| Formula | Space group | System | Theory | Remark | Result | measured |
|---|---|---|---|---|---|---|
| Ir4Co | R-3m | - | r2SCAN | - | min. optical phonon freq. at Γ (imag. as negative) 69.70 cm-1 | - |
| BaPdO3 | Pm-3m | - | LDA | - | formation energy per atom -1.65 eV atom⁻¹ | - |
| Hf2PdCu | P4/mmm | - | PBEsol | - | elastic modulus C13 135.9 GPa; elastic modulus C33 183.8 GPa; elastic modulus C44 50.74 GPa; orientationally averaged unscreened plasma frequency 4.789 eV; ab-plane unscreened plasma frequency 4.730 eV; c-axis Drude plasma frequency 4.904 eV | - |
| Mg2ZrCu | P4/mmm | - | PBEsol | - | mean density of states in a window of roughly ±0.2 eV centred on EF 0.694 states/eV per atom; mean Fermi velocity ⟨vF⟩ 4.872 10⁵ m/s; GH 33.56 GPa; E_Hill 87.18 GPa; elastic modulus C11 95.59 GPa; elastic modulus C12 64.70 GPa | - |
| ZrVAg | P4/nmm | - | WC | - | theoretical bandgap energy 0.00 eV | - |
| ZnPt2In | Pmm2 | (010) plane strained biaxially by +1% | MACE-MPA-0 (machine-learned potential) | - | average volume per atom 16.6 Å3/atom | - |
| LuBiO3 | R-3 | external pressure of 2 GPa | PBEsol | without LO-TO splitting | ω_max(Γ) 558 cm-1 | - |
| NaIn3 | I4/mmm | - | r2SCAN | - | density 6.049 g/cm³; nearest-neighbor distance averaged over all atoms 3.267 Å; unit cell dimension a 4.620 Å; c 9.452 Å; average of the 12 shortest interatomic distances from the Na site 3.292 Å | - |
| Hf2CN4 | P-3m1 | +2% [0001] uniaxial strain, lateral dimensions fixed | vdW-DF-cx | - | energy relative to the unstrained structure 5.093 meV per atom; σ_uniaxial (tensile > 0) 6.537 GPa | - |
| In4PAs2Sb | P-4m2 | - | PBEsol | without LO-TO splitting | ω_max(Γ) 288 cm-1 | - |
| ordered Cd0.6Hg0.4Se | I-4m2 | - | HSE06 | - | average volume per atom 29.2 Å3/atom | - |
| ordered Sn0.25Si0.375Ge0.375 | Pm | - | PBEsol | without LO-TO splitting | ω_max(Γ) 384 cm-1 | - |
| Sr7CaAs4 | R3m | - | PBEsol | - | min. optical phonon freq. at Γ (imag. as negative) 46.00 cm-1 | - |
| CrPt2 | Immm | - | HSE06 | not the ground state; doubtful | bulk modulus B 282 GPa | - |
| BaAg2Cl8 | I422 | - | N12-SX | - | theoretical bandgap energy 1.88 eV | - |
| NaCaAt3 | P63/mmc | external pressure of 3 GPa | PBEsol | - | theoretical lowest direct bandgap 1.344 eV | - |
| MgAg2SiSe4 | I-42m | - | N12-SX | - | average volume per atom 25.2 Å3/atom | - |
| TiPd3 | I4/mmm | - | AM05 | - | formation energy per atom -0.62 eV atom⁻¹ | TiPd3 (P63/mmc): formation enthalpy = -260 kJ/mol (powder, direct synthesis calorimetry) |
| Cr2AlB | P63/mmc | uniaxially strained by +1.6% along [11-20] | PBEsol | - | average volume per atom 11.2 Å3/atom | - |
| SrRuPb2O6 | R-3 | - | HISS | - | theoretical bandgap energy 0.00 eV | - |
| Cu3AlNi2O6 | C2/m | - | PBEsol+U | - | mean density of states in a window of roughly ±0.4 eV centred on EF 0.343 states/eV per atom; degree of spin polarisation around EF 90.03 %; largest on-site spin moment 1.506 μ_B | - |
| MgY2O4 | Imma | - | r2SCAN | - | min. optical phonon freq. at Γ (imag. as negative) 100.5 cm-1; Tr(κL)/3 at 300 K 5.779 W m⁻¹ K⁻¹; lattice thermal conductivity (κxx + κyy + κzz)/3 at 300 K with one isotope per element 5.784 W m⁻¹ K⁻¹ | - |
| Li3Y2ScS3Te3 | P31m | - | r2SCAN | - | density 3.884 g/cm³; nearest-neighbor distance averaged over all atoms 2.555 Å; unit cell dimension a 7.190 Å; c 6.901 Å; avg. distance from Y to its 3 NNs 2.729 Å; avg. distance from Sc to its 3 NNs 2.590 Å | - |
| InGaTe3 | Cmc21 | - | r2SCAN+D3(BJ) | - | average volume per atom 32.2 Å3/atom | - |
| SiP | R-3m | - | r2SCAN+rVV10 | - | theoretical bandgap energy 0.69 eV | SiP (Cmc21): band gap = 1.71 eV |
| Sr2CaAl3 | P4/mmm | with the lattice vectors of Sr2CaMg3 | PBEsol | - | ρ0 × λ (∥ c) 19.03 10⁻¹⁶ Ω m² | - |
| IrCu5 | R32 | - | PET-OMAD-S (machine-learned potential) | - | GH 55.73 GPa; E_Hill 151.8 GPa; elastic modulus C11 269.5 GPa; elastic modulus C12 166.3 GPa; elastic modulus C13 118.7 GPa; elastic modulus C33 306.6 GPa | - |
| HfSn5Se12 | C2 | - | AM05 | - | electron band mass 0.57 mₑ | - |
| Ga2Se2Te | Immm | with the lattice vectors of Sc2Se2Te | r2SCAN+SOC | - | mean density of states in a window of roughly ±0.2 eV centred on EF 0.516 states/eV per atom | - |
| triclinic BiTaO4 | - | - | vdW-DF3-opt1 | - | average volume per atom 13.4 Å3/atom | BiTaO4 (Pnna): volume = 13.72 Å³/atom (diffraction) |
| ordered In0.8Al0.2N | R3m | -4.5% [1-100] uniaxial strain, lateral dimensions fixed | HISS | - | theoretical lowest direct bandgap 1.770 eV; energy relative to the unstrained structure 25.99 meV per atom; σ_uniaxial (tensile > 0) -13.29 GPa | - |
| Cd3Be3Se4Te2 | P3m1 | - | PET-MAD-S 1.6 (machine-learned potential) | without LO-TO splitting | ω_max(Γ) 547 cm-1 | - |